Benchmark for KCoAsO4 (R-3)

### Lattice constant a
| source | value | notes |
|---|---|---|
| PBE+U | 5.109 Å | calculated |
| lab | 5.04 Å | 295 K, powder XRD |

### Lattice constant c
| source | value | notes |
|---|---|---|
| PBE+U | 29.05 Å | calculated |
| lab | 28.764 Å | 295 K, powder XRD |

### Net moment
| source | value | notes |
|---|---|---|
| r2SCAN meta-GGA | 0 μB/atom | calculated |
| r2SCAN+U+rVV10 | 0 μB/atom | calculated |
| r2SCAN+U | 0 μB/atom | calculated |
| PBE+U | 0.429 μB/atom | calculated |
| lab | 0.3143 μB | saturation moment per atom, powder, in a saturating field, 2 K, SQUID magnetisation |